## tetragonal ThOSe (P4/nmm)
DFT (r2SCAN) results
cell volume per atom: 19.2 A^3/atom
expt.: volume 18.88 Å³/atom (100 K, diffraction)

## monoclinic Ni2GeSi (P21/m)
MACE-MPA-0 (machine-learned potential) results
cell volume per atom: 12.9 A^3/atom